Computed values

cubic TaZrK2N6 (Fm-3m) was studied in MACE-MPA-0 (machine-learned potential), where its atomic volume equals 16 Å³/atom. monoclinic C8H24In2N2 (P2_1/c) was studied in PET-OMat-S+D3(BJ) (machine-learned potential), where its atomic volume equals 10 Å³/atom. PtCuO2 (P2/m) was studied in PBE0, where its atomic volume equals 12 Å³/atom. Within DFT (r2SCAN), trigonal AlFeMn7Ta3 (P3m1) is found to have an atomic volume of 13 Å³/atom. Within DFT-PBEsol, triclinic Ge4RuP4 (P1) (-0.75% strain applied along the [100] axis) is found to have an atomic volume of 18 Å³/atom. Xe (Im-3m) was studied in r2SCAN+D3(BJ), where its atomic volume equals 63 Å³/atom. TiCo5 (F-43m) was studied in optB86b-vdW (remark: doubtful), where its atomic volume equals 12 Å³/atom. orthorhombic W3Zr (Immm) was studied in PET-OMAD-S (machine-learned potential), where its atomic volume equals 17 Å³/atom. In experiments on KNbO3 (Amm2), the volume is 12.94 Å³/atom (diffraction). Within DFT-PBEsol, orthorhombic perovskite potassium niobate is found to have an atomic volume of 13 Å³/atom. orthorhombic NbTaSr2O7 (Amm2) was studied in SevenNet-l3i5 (machine-learned potential), where its atomic volume equals 15 Å³/atom. monoclinic ordered Zr0.5Ti0.5N (C2) was studied in SevenNet-0 (machine-learned potential), where its atomic volume equals 11 Å³/atom. tetragonal Al5Co2Ta (I4/mmm) was studied in hybrid DFT (HSE06), where its atomic volume equals 13 Å³/atom. Within DFT (r2SCAN), tetragonal Pt4TaCa2Si3 (P-4m2) is found to have an atomic volume of 18 Å³/atom. B8 barium oxide was studied in hybrid DFT (HSE06), where its atomic volume equals 20 Å³/atom. Within PET-OMat-S (machine-learned potential), hexagonal Sn2CdNiU2 (P-6m2) is found to have an atomic volume of 22 Å³/atom. FeSn2C6P6 (P-31m) was studied in r2SCAN+rVV10, where its atomic volume equals 21 Å³/atom. Experiment gives unstrained PdSi (Pnma) a volume of 14.65 Å³/atom (diffraction). Within DFT-PBEsol, orthorhombic palladium monosilicide (+0.75% strain applied along the [010] axis) is found to have an atomic volume of 15 Å³/atom. When unstrained Zn2SiO4 (Imma) is measured, the volume is 9.90 Å³/atom (diffraction). Within DFT-PBEsol, modified spinel zinc silicate (+3% biaxial strain parallel to (001)) is found to have an atomic volume of 10 Å³/atom. hexagonal Al6FeGe2 (P-62m) was studied in AM05, where its atomic volume equals 16 Å³/atom. Within r2SCAN+D3(BJ), monoclinic InLuCl6 (C2) is found to have an atomic volume of 27 Å³/atom. Experimentally, C7H3F2N (P21/m) has a volume of 11.80 Å³/atom (172 K, diffraction). monoclinic C7H3F2N (P2_1/m) was studied in rVV10, where its atomic volume equals 11 Å³/atom. Within SCAN, orthorhombic AgKO2 (Pmmm) is found to have an atomic volume of 15 Å³/atom. orthorhombic Ir3FeHf2 (Cmmm) was studied in SevenNet-l3i5 (machine-learned potential), where its atomic volume equals 16 Å³/atom. Within DFT-PBEsol, tetragonal MoTa7 (I4/mmm) is found to have an atomic volume of 17 Å³/atom.